1. Ga4Se3S (P3m1), Pb substituting for Ga (site 3 of 4), 6.25% Pb: HSEsol theoretical width of the largest electronic gap close to EF 0.374 eV
2. SnSi3Ge4 (P-43m, No. 215): r2SCAN meta-GGA theoretical width of the largest electronic gap close to EF 0.483 eV, theoretical energy of the lowest unoccupied state relative to the highest occupied state 0.483 eV
3. Cs5Cl3Br2 (Cmmm): HSE06@PBE theoretical width of the largest electronic gap close to EF 6.035 eV, theoretical energy of the lowest unoccupied state relative to the highest occupied state 6.035 eV
4. HfSiO4 (hafnium silicate) (Cmmm, No. 65), neutral vacancy on the O sublattice (next to 2 Si), supercell size: 24 atoms: DFT (PBE) theoretical width of the largest electronic gap close to EF 1.954 eV, theoretical energy of the lowest unoccupied state relative to the highest occupied state 0.273 eV [lab value: undoped HfSiO4 (amorphous): band gap = 6.0 eV]
5. Mg2Pb3SnS6 (P3m1, No. 156): HSE06 hybrid DFT theoretical width of the largest electronic gap close to EF 0.482 eV, theoretical energy of the lowest unoccupied state relative to the highest occupied state 0.482 eV
6. InGa2AlO6 (R3, No. 146): revPBE+D3(BJ) theoretical width of the largest electronic gap close to EF 2.737 eV, theoretical energy of the lowest unoccupied state relative to the highest occupied state 2.737 eV
7. Sn3Se2Te (Immm, No. 71): DFT (PBEsol) (remark: doubtful: the k-points may have missed a band edge, or a crossing of bands) theoretical width of the largest electronic gap close to EF 0.234 eV, theoretical energy of the lowest unoccupied state relative to the highest occupied state 0.234 eV
8. GeS (germanium monosulfide) (R3m, No. 160), neutral vacancy on the S sublattice, supercell size: 32 atoms: PBE0@PBE theoretical width of the largest electronic gap close to EF 1.067 eV, theoretical energy of the lowest unoccupied state relative to the highest occupied state 1.067 eV [lab value: undoped GeS (orthorhombic, Pnma): band gap = 1.74 eV (4.2 K)]
9. T2-MgAl2C2 (P-3m1, No. 164), Ag atom occupying a Mg lattice site, sublattice concentration 1/9: r2SCAN+D3(BJ) (remark: doubtful) theoretical width of the largest electronic gap close to EF 1.449 eV
10. CuSnF6 (P-1, No. 2), neutral vacancy on the Cu sublattice, supercell size: 32 atoms: DFT (PBEsol) theoretical width of the largest electronic gap close to EF 2.853 eV, theoretical energy of the lowest unoccupied state relative to the highest occupied state 0.000 eV
11. Ge3Si3N8 (R-3m): HSE06@PBE theoretical width of the largest electronic gap close to EF 3.926 eV, theoretical energy of the lowest unoccupied state relative to the highest occupied state 3.926 eV
12. PbSnO3 (lead metastannate) (Cmcm, No. 63): PBE+D3(BJ) theoretical width of the largest electronic gap close to EF 1.865 eV, theoretical energy of the lowest unoccupied state relative to the highest occupied state 1.865 eV [lab value: PbSnO3 (Fd-3m): band gap = 2.8 eV (powder, UV-vis diffuse reflectance)]
13. SnWO5 (Cm, No. 8): r2SCAN+D3(BJ) theoretical width of the largest electronic gap close to EF 2.535 eV, theoretical energy of the lowest unoccupied state relative to the highest occupied state 2.535 eV
14. HfZrSi2O8 (I-4m2, No. 119): HSE06 hybrid DFT theoretical width of the largest electronic gap close to EF 6.632 eV, theoretical energy of the lowest unoccupied state relative to the highest occupied state 6.632 eV
15. AlN (F-43m), Cd substituting for Al, 1 in 16: DFT (PBEsol) theoretical width of the largest electronic gap close to EF 2.986 eV, theoretical energy of the lowest unoccupied state relative to the highest occupied state 0.000 eV [lab value: undoped AlN (zincblende, F-43m): band gap = 5.34 eV]
16. cubic calcium titanate, neutral vacancy on the Ca sublattice, supercell size: 40 atoms: r2SCAN meta-GGA theoretical width of the largest electronic gap close to EF 2.486 eV, theoretical energy of the lowest unoccupied state relative to the highest occupied state 0.000 eV [lab value: undoped CaTiO3 (perovskite, Pnma): band gap = 3.5 eV (approximate)]